Simulation summary

Calculations on GeN4Si2 (Imma) (biaxial ε_∥ = +1.6%, (001) plane) with SevenNet-l3i5 (machine-learned potential) yield a ΔE vs. the undeformed cell of 6.773 meV atom⁻¹ and a mean biaxial stress (tension positive) of 7.355 GPa.
Calculations on cubic perovskite Br3CsSn (+2.4% (111) biaxial strain, out-of-plane dimension fixed) with GGA-PBEsol yield a directionally averaged hole effective mass (harmonic mean) of 0.048 m_0 and a mean biaxial stress (tension positive) of 1.027 GPa.
With LDA, we obtain for a sheet of LiBiBr4 (remark: doubtful) a directionally averaged hole effective mass (harmonic mean) of 1.262 m_0.
Calculations on Co2CrO6Pd3 (C2/m) with GGA-PBEsol yield a shortest center-to-vertex distance in the Cr coordination polyhedron of 1.936 Å and a distance from Cr to its farthest first-shell neighbor of 1.937 Å.
Calculations on SiW3 (P42/nbc) with BLYP yield a density of electronic states g(E) within roughly 0.4 eV on either side of the Fermi level of 0.553 states/eV per atom.
Calculations on AlAs2Ga (R3m) (at the lattice parameters of GaAlP2) with LDA yield a Voigt–Reuss–Hill shear modulus of 39.30 GPa, a polycrystalline Young's modulus (Hill) of 105.7 GPa, a C11 of 176.5 GPa, a C12 of 85.23 GPa, a C13 of 71.87 GPa and a C33 of 209.0 GPa.
With HSEsol, we obtain for a two-dimensional crystal of Ge5Se3SnTe3 (remark: doubtful) a VBM depth below vacuum of 4.52 eV.
Calculations on C4Ta2TiV (P2/m) (biaxial ε_∥ = +2%, (001) plane) with GGA-PBEsol yield a lattice parameter a of 5.385 Å, a unit-cell parameter b of 3.133 Å, a unit-cell parameter c of 5.274 Å, a theoretical density of 10.11 g cm⁻³, a nearest-neighbor distance averaged over all atoms of 2.170 Å and a shortest center-to-vertex distance in the C coordination polyhedron of 2.154 Å.
With GFN1-xTB (tight binding), we obtain for Al2AsP (R3m) (biaxial ε_∥ = +2.4%, (0001) plane) a min. optical phonon freq. at Γ (imag. as negative) of 69.30 cm⁻¹.
Calculations on BaCu2Se2 (I4/mmm) with LDA yield a cell volume per atom of 20.3 Å³/atom. In the lab, it shows a volume of 21.52 Å³/atom (diffraction).
Calculations on CSi (R-3m) with r²SCAN yield a Voigt–Reuss–Hill shear modulus of 177.1 GPa, a polycrystalline Young's modulus (Hill) of 412.2 GPa, a C11 of 497.5 GPa, a C12 of 77.53 GPa and a C13 of 42.12 GPa. In experiments on CSi (phase not stated), the shear modulus is 181 GPa (ceramic, 99.99% pure) and the Young's modulus is 410 GPa (ceramic, 293 K).
With GGA-PBEsol, we obtain for H2LiMg (P4/mmm) (under 10 GPa) a cell volume per atom of 9.5 Å³/atom.
Calculations on Ti2PtNiSn2 (R3m) with MACE-MPA-0 (machine-learned potential) (remark: without LO-TO splitting) yield a highest Γ-point phonon frequency of 240 cm⁻¹.
With GGA-PBEsol, we obtain for O6Pb2SnTi (P4mm) (ε_[001] = -0.5%, uniaxial) a lattice parameter a of 3.998 Å, a unit-cell parameter c of 8.134 Å, a theoretical density of 8.645 g cm⁻³, a nearest-neighbor distance averaged over all atoms of 2.081 Å, a shortest center-to-vertex distance in the O coordination polyhedron of 1.819 Å and a distance from O to its farthest first-shell neighbor of 2.083 Å.
With optB88-vdW, we obtain for HfS2Se2Sn (P3m1) (under 2 GPa) a cell volume per atom of 23.7 Å³/atom.
With GFN1-xTB (tight binding), we obtain for beta-N4Si3 (+1.5% shear deformation between [1-100] and [11-20]) a directionally averaged hole effective mass (harmonic mean) of 1.702 m_0, a ΔE vs. the undeformed cell of 0.639 meV atom⁻¹ and a shear component of the stress tensor of 1.204 GPa.